Simulation summary

rhombohedral SrPuN2 (R-3m) was studied in DFT (r2SCAN), where its hole mass (in the ab plane) equals 1.9 m_e and its hole mass (along c) equals 0.62 m_e.

orthorhombic SrWON2 (Pca21) was studied in DFT (r2SCAN), where its field gradient Vzz (Sr) equals -2.82 ×10²¹ V/m², its field gradient's asymmetry (Sr) equals 0.40, its quadrupole coupling size (Sr) equals 20.8 MHz, its highest NQR line (Sr) equals 3.43 MHz, its field gradient Vzz (W) equals 14.1 ×10²¹ V/m² and its field gradient's asymmetry (W) equals 0.48.

Within DFT (r2SCAN), rhombohedral Sr2Ca(BO3)2 (R-3m) is found to have a distance to the next valence band of 0.15 eV.

orthorhombic KMnPuS3 (Cmcm) was studied in r2SCAN+rVV10, where its energy of formation equals -1.7 eV/atom.

cubic Ti2Rh6B (Fm-3m) was studied in DFT (r2SCAN), where its absorption of a small sphere in water (400 to 700 nm) equals 5.9 μm²/μm³ and its absorption of a small sphere in water (700 to 1350 nm) equals 3.4 μm²/μm³.

Within DFT (r2SCAN), cubic FeRhPdCu (F-43m) is found to have a states at the Fermi level per eV per atom of its element (Fe 3d) of 0.24, a states at the Fermi level per eV per atom of its element (Rh 4d) of 0.37, a states at the Fermi level per eV per atom of its element (Pd 4d) of 0.14 and a states at the Fermi level per eV per atom of its element (Cu 3d) of 0.14.

monoclinic Na2PbThSe4 (P2/m) was studied in r2SCAN+rVV10, where its distance to the next valence band equals 0.69 eV.

Within DFT (r2SCAN), monoclinic Mg3RhGa3 (C2/m) is found to have a unscreened plasma energy of free electrons of 5.12 eV, a least unscreened plasma energy over polarisations of 3.27 eV, a lowest plasmon of 14.11 eV, a plasmonic quality −ε1/ε2 at 633 nm of 0.46, a sunlight absorbed by an opaque piece of 31 % and a daylight through a 10 nm film of 22 %.

Within DFT (r2SCAN), trigonal CaYPuO6 (P-31c) is found to have an electron mass (in the ab plane) of 16 m_e and an electron mass (along c) of 35 m_e.

Within DFT (r2SCAN), monoclinic Ti3CS3 (P21/m) is found to have a mean Bader charge (Ti) of 1.73 e, a mean Bader charge (C) of -2.02 e and a mean Bader charge (S) of -1.06 e.

orthorhombic Ca3Pd (Cmcm) was studied in DFT (r2SCAN), where its elastic constant (C11) equals 50.4 GPa, its elastic constant (C12) equals 22.7 GPa, its elastic constant (C13) equals 21.2 GPa, its elastic constant (C22) equals 34.7 GPa, its elastic constant (C23) equals 14.0 GPa and its elastic constant (C33) equals 42.0 GPa.

Within r2SCAN+rVV10, monoclinic La6Ge2SiSe3 (C2/m) is found to have a states at the Fermi level per eV per atom of its element (La 5d) of 0.12, a states at the Fermi level per eV per atom of its element (La 4f) of 0.031, a states at the Fermi level per eV per atom of its element (Ge 4s) of 0.00, a states at the Fermi level per eV per atom of its element (Ge 4p) of 0.27, a states at the Fermi level per eV per atom of its element (Si 3p) of 0.24 and a states at the Fermi level per eV per atom of its element (Se 4p) of 0.043.

monoclinic KTiPSe5 (C2/m) was studied in r2SCAN+rVV10, where its shear modulus equals 8.4 GPa, its Young's modulus equals 22.0 GPa, its Poisson ratio equals 0.31, its density equals 3.87 g/cm³, its hydrostatic bulk modulus equals 18.6 GPa and its universal anisotropy index equals 2.1.

hexagonal Rb3NaIr2O9 (P63/mmc) was studied in DFT (r2SCAN), where its field gradient Vzz (Na) equals 0.29 ×10²¹ V/m², its field gradient's asymmetry (Na) equals 0.00, its quadrupole coupling size (Na) equals 0.730 MHz and its highest NQR line (Na) equals 0.365 MHz.

Within r2SCAN+rVV10, Y5AlBi2 (Pnma) is found to have an electrons per atom (filled shells, Y 4d) of 2.0, a band centre from the Fermi level (filled shells, Y 4d) of -1.68 eV, an electrons per atom (filled shells, Al 3p) of 2.6, a band centre from the Fermi level (filled shells, Al 3p) of -1.34 eV, an electrons per atom (filled shells, Bi 6s) of 1.6 and a band centre from the Fermi level (filled shells, Bi 6s) of -11.34 eV.

Within r2SCAN+rVV10, cubic ordered K0.25Li0.75CaCl3 (Im-3) is found to have a field gradient's asymmetry (Ca) of 0.00, a quadrupole coupling size (Ca) of 0.327 MHz, a highest NQR line (Ca) of 0.070 MHz, a field gradient Vzz (Cl) of -3.35 ×10²¹ V/m², a field gradient's asymmetry (Cl) of 0.54 and a quadrupole coupling size (Cl) of 6.61 MHz.

monoclinic Nb3WB4 (Pm) was studied in DFT (r2SCAN), where its reflectance (450 nm) equals 49 %, its reflectance (550 nm) equals 51 %, its reflectance (633 nm) equals 52 % and its reflectance (650 nm) equals 52 %.

Within DFT (r2SCAN), tetragonal Ca4Pd2N (I4/mmm) is found to have a resistivity times mean free path along worst axis of 42.4 ×10⁻¹⁶ Ω m².

Within r2SCAN+rVV10, SrSn3Sb4 (Pnma) is found to have an electrons per atom (filled shells, Sb 5p) of 3.6 and a band centre from the Fermi level (filled shells, Sb 5p) of -2.83 eV.

Within DFT (r2SCAN), tetragonal MgHf2Mo (P4/mmm) is found to have a wavelength (dip in reflectance) of 490 nm and a reflectance (dip in reflectance) of 44 %.

Within DFT (r2SCAN), monoclinic BaMgF6 (C2/m) is found to have a shear modulus of 20.0 GPa, a Young's modulus of 53.5 GPa, a Poisson ratio of 0.34, a density of 3.92 g/cm³, a hydrostatic bulk modulus of 54.0 GPa and a universal anisotropy index of 3.8.

Na2AuBi (Cmcm) was studied in r2SCAN+rVV10, where its electrons per atom (filled shells, Au 5d) equals 9.8, its band centre from the valence band top (filled shells, Au 5d) equals -4.02 eV, its electrons per atom (filled shells, Bi 6s) equals 1.8, its band centre from the valence band top (filled shells, Bi 6s) equals -10.67 eV, its electrons per atom (filled shells, Bi 6p) equals 4.2 and its band centre from the valence band top (filled shells, Bi 6p) equals -1.87 eV.

Within DFT (r2SCAN), orthorhombic Cu2O(PO4) (Pnnm) is found to have a mean Bader charge (Cu) of 1.35 e, a mean Bader charge (P) of 3.87 e and a mean Bader charge (O) of -1.31 e.

Within DFT (r2SCAN), YNi5 (P6/mmm) is found to have a net moment of 0.3 μB/atom.

Within DFT (r2SCAN), orthorhombic ZrMoMn (Imma) is found to have a volume of 17 Å³/atom.

monoclinic CsK2InO3 (C2/m) was studied in DFT (r2SCAN), where its mean Bader charge (Cs) equals 0.81 e, its mean Bader charge (K) equals 0.82 e, its mean Bader charge (In) equals 1.66 e and its mean Bader charge (O) equals -1.37 e.

Within r2SCAN+rVV10, monoclinic NaEu2Te3 (C2/c) is found to have a mean Bader charge (Na) of 0.85 e, a mean Bader charge (Eu) of 1.54 e and a mean Bader charge (Te) of -1.31 e.

orthorhombic TlCoUSe3 (Cmcm) was studied in r2SCAN+rVV10, where its energy above hull equals 8 meV/atom, its cohesive energy equals 4.52 eV/atom, its density equals 7.91 g/cm³ and its formation energy with spin-orbit coupling equals -0.914 eV/atom.

Measurements on K2Ni3S4 (Fddd) find a volume of 20.80 Å³/atom (diffraction). orthorhombic K2Ni3S4 (Fddd) was studied in DFT (r2SCAN), where its volume equals 21 Å³/atom.

monoclinic FeSn (C2/m) was studied in DFT (r2SCAN), where its net moment equals 1.2 μB/atom.

Within DFT (r2SCAN), rhombohedral La2ZrNi9 (R-3m) is found to have a mean Bader charge (La) of 1.12 e, a mean Bader charge (Zr) of 1.69 e and a mean Bader charge (Ni) of -0.44 e.

Within DFT (r2SCAN), CsCl-type YAg is found to have a states at the Fermi level of 0.56 per eV per atom.